| crystal | symmetry | system | method | remark | result | measured |
|---|---|---|---|---|---|---|
| GaN:Gd (25 cat%), layered hexagonal structure with the layers fixed flat | - | cell and ions relaxed to zero stress, single Ga₃₆Gd₁₂N₄₈ SQS cell | r2SCAN+rVV10 | not checked against measurements | a-axis lattice parameter 3.484 Å; c-axis lattice constant 4.843 Å | - |
| B3-type AlN with In at 25% cation-site occupancy | - | cell and ions relaxed to zero stress, single Al₃₆In₁₂N₄₈ SQS cell | r²SCAN | not checked against measurements | a-axis lattice parameter 4.522 Å | - |
| intermetallic RhZn | No. 221 | - | r²SCAN | - | a-axis length 2.9857 Å | a = 3.009 Å (X-ray diffraction) |
| (Li, Nb)-codoped GaN in the rocksalt structure (12.5% and 12.5% of cation sites, respectively) | - | cell and ions relaxed to zero stress, single Ga₃₆Li₆Nb₆N₄₈ SQS cell | r2SCAN+rVV10 | not checked against measurements | a-axis lattice parameter 4.255 Å | - |
| anatase TiO2 with 1 Hf for Ti in 16 formula units | - | stress-free, space group P-4m2, the ideal anatase cell's axes a ≤ b | LDA | not checked against measurements | cell length a 3.755 Å; lattice constant b 3.755 Å; c lattice parameter 9.539 Å; volume per f.u. 33.63 Å³ | - |
| zinc blende GaN with In on 33.3% of the cation sites | - | stress-free, one quasi-random Ga32In16N48 cell | r2SCAN+rVV10 | not checked against measurements | a-axis lattice parameter 4.651 Å | - |
| wz-AlN with a cation-site Er concentration of 50% | - | cell and ions relaxed to zero stress, single Al₂₄Er₂₄N₄₈ SQS cell | r2SCAN+rVV10 | not checked against measurements | a-axis lattice parameter 3.486 Å; c-axis lattice constant 5.128 Å | - |
| C14 Laves phase Cd₂Ca | - | - | r²SCAN | - | a-axis length 5.994 Å; c lattice constant 9.606 Å | a = 5.99, c = 9.65 Å (MgZn2 type) |
| Zr-doped rocksalt GaN with Zr on 6.25% of cation sites and charge-compensating cation vacancies on 2.08% | - | cell and ions relaxed to zero stress, single Ga₄₄Zr₃N₄₈ SQS cell | r2SCAN+rVV10 | not checked against measurements | a-axis lattice parameter 4.243 Å | - |
| Hf₀.₅Zr₀.₅O₂ (polar orthorhombic Pca2₁) doped with Mg on 9.38% of the cation sublattice and charge-balanced by vacancies on 4.69% of O sites | - | cell and ions relaxed to zero stress, single Zr₁₅Hf₁₄Mg₃O₆₁ SQS cell | LDA | not checked against measurements | a-axis lattice parameter 5.142 Å; b 5.002 Å; c-axis lattice constant 5.023 Å | - |
| AlN:Y (16.7 cat%), layered hexagonal structure with the layers fixed flat | - | epitaxially strained to the (0001) plane of the wurtzite phase at +1% biaxial strain, single Al₄₀Y₈N₄₈ SQS | r2SCAN+rVV10 | not checked against measurements | a-axis lattice parameter 3.256 Å; c-axis lattice constant 4.597 Å | - |
| wurtzite GaN co-doped with Ca (25% of cation sites) and Sn (25% of cation sites) | - | cell and ions relaxed to zero stress, single Ga₂₄Ca₁₂Sn₁₂N₄₈ SQS cell | r²SCAN | not checked against measurements | a-axis lattice parameter 3.423 Å; c-axis lattice constant 5.432 Å | - |